First-principles data

1. GeZrO4(010) slab in #11, 7.4 Å thin film: PBE surface energy σ 0.57 J/m2
2. Ga6N5P in #8, v_Ga^{0} (site 2 of 6), 24-atom host supercell: r²SCAN mean outward displacement of first-shell atoms from the defect site 0.239 Å, maximum change in position of a host atom 0.258 Å
3. Cd3Hg3STe5 in #8, Cd_i^{0}, 36-atom host supercell: r²SCAN maximum change in position of a host atom 3.066 Å
4. FeB-type TiSi in Pnma, (001) surface, 9.9 Å film: PBE (remark: doubtful: it includes the strain energy of another functional's geometry) surface energy σ 2.42 J/m2
5. Ta2O5(010) slab in #65, 6.6 Å thin film: WC ionisation energy 5.68 eV
6. BaIn2Al2 in Imm2, Si substituting for Al (4-fold site), 10% Si: PBEsol density of states within about 0.4 eV of the Fermi energy 0.314 states/eV per atom
7. Ga4Te2SeS, two-dimensional (2D) nanosheet: r²SCAN (remark: doubtful) ionisation energy 5.74 eV
8. GeSiCSn in #160: PBEsol density of states within about 0.2 eV of the Fermi energy 0.052 states/eV per atom
9. ZnBi2O6 in P42/mnm, (001) surface, 14.9 Å film: PBE mean nearest-neighbour (NN) spacing 2.090 Å, distance between the top and bottom atomic planes of the slab 13.73 Å, min. internuclear distance 2.008 Å
10. Zr in #225: r²SCAN volume 23.4 Å3/atom [measured: Zr (Im-3m): volume 23.72 Å³/atom (diffraction)]
11. Mg2CdZn3O6 in #5: MACE-MPA-0 (machine-learned potential) polycrystalline transverse sound velocity 2.752 km s⁻¹, Debye temperature (elastic) 392.0 K
12. tetragonal BiOI in #129, two-dimensional (2D) nanosheet, 3-layer stack: LAK ionisation energy 6.58 eV
13. monoclinic AlGaO3 in C2/m: HSE06@PBE computed band gap 5.16 eV [measured: AlGaO3 (alloy, R-3c): band gap 6.45 eV (film, XPS energy-loss onset)]
14. K2Zn6O7(110) slab in #136, 7.7 Å thin film: WC ionisation energy 3.51 eV
15. NbWSi4 in #65: SevenNet-0 (machine-learned potential) VRH shear modulus G 61.54 GPa, modulus of elasticity (Hill average) 168.0 GPa, ν_VRH 0.365, polycrystalline longitudinal sound velocity 6.221 km s⁻¹, polycrystalline transverse sound velocity 2.872 km s⁻¹, Debye temperature (elastic) 395.6 K
16. InGaS2 in #164, two-dimensional (2D) nanosheet, 1L nanosheet: SevenNet-0 (machine-learned potential) (remark: doubtful: it includes the strain energy of another functional's geometry) formation energy from the elements -0.57 eV per atom
17. Ti2ZrCN2 in #107, B_N (next to 2 Ti and 4 Zr), 1/10 substitution: PBEsol substitution energy E_sub 3.61 eV
18. SrFe2As2(101) slab in #139, 7.5 Å thin film: PBE (remark: doubtful) mean nearest-neighbour (NN) spacing 2.462 Å, distance between the top and bottom atomic planes of the slab 5.763 Å, min. internuclear distance 2.255 Å
19. AlB5N6 in #8: rev-vdW-DF2 average layer spacing d_avg 5.898 Å
20. In2Al3As4Sb(11-20) slab in #160, 4.3 Å thin film: PBE ionisation energy 5.32 eV
21. breithauptite (NiSb), (11-20) surface plane, 5.9 Å thin film: PBEsol mean nearest-neighbour (NN) spacing 2.514 Å, distance between the top and bottom atomic planes of the slab 3.980 Å, min. internuclear distance 2.477 Å
22. InSb3Te6, Te_Sb^{0} (site 1 of 3) in a sheet, relative to the pure elements, supercell of 20 atoms: PBEsol E_f 0.77 eV
23. GeBiTe2 in #166: PET-OMAD-S (machine-learned potential) formation energy from the elements -0.09 eV per atom
24. Ga4TeSeS2 in #8, two-dimensional (2D) nanosheet, 1L nanosheet: MS2 (remark: doubtful: it includes the strain energy of another functional's geometry) formation energy from the elements -0.53 eV per atom